DFT results

formula, symmetry, case, functional, remark, result, measured
α-alane (aluminum trihydride), -, under uniaxial strain of +1% in the [0001] direction, PET-OMAD-S (machine-learned potential), without LO-TO splitting, ω_max(Γ) 1924 1/cm, -
rocksalt aluminium nitride, -, -, r2SCAN, -, calculated smallest valence-to-conduction band gap at the same k-point 6.475 eV, "AlN (F-43m): smallest direct gap = 5.93 eV (film, spectroscopic ellipsometry)"
LaAuIn, P-62m, on the lattice of GdAuIn, PBE, -, "near-Fermi-level density of states (DOS, window half-width ≈ 0.2 eV) 0.410 states/eV per atom", -
CdTl2GeTe4, No. 121, under uniaxial strain of -1% in the [001] direction, PBE, -, "energy difference ΔE with respect to the unstrained lattice 0.452 meV atom⁻¹; uniaxial stress (+ tensile, − compressive) -0.423 GPa", -
SnCdPAs, No. 160, -, PBE+D3, -, mean atomic volume 28 A^3/atom, -
ordered Ga0.5Al0.5As0.25P0.75, No. 42, under uniaxial strain of -1% in the [010] direction, PBE+D4, -, "orientationally averaged effective hole mass (harmonic average) 0.257 m_e; energy difference ΔE with respect to the unstrained lattice 0.826 meV atom⁻¹; uniaxial stress (+ tensile, − compressive) -1.288 GPa", -
CuInSe2 (copper indium selenide), No. 194, -, r2SCAN+D4, -, elastic constant C13 42.10 GPa; elastic constant C33 194.5 GPa; elastic constant C44 0.36 GPa; polycrystalline Poisson's ratio ν (Hill average) 0.421, "CuInSe2 (I-42d): Poisson's ratio = 0.35 (polycrystal, 295 K, from pulse-echo speeds of sound)"
Fe2LaSbO6, No. 155, -, PBE, not the ground state, spin polarisation of the electronic states near the Fermi level -55.67 %; maximum site-projected spin moment 2.869 μB, -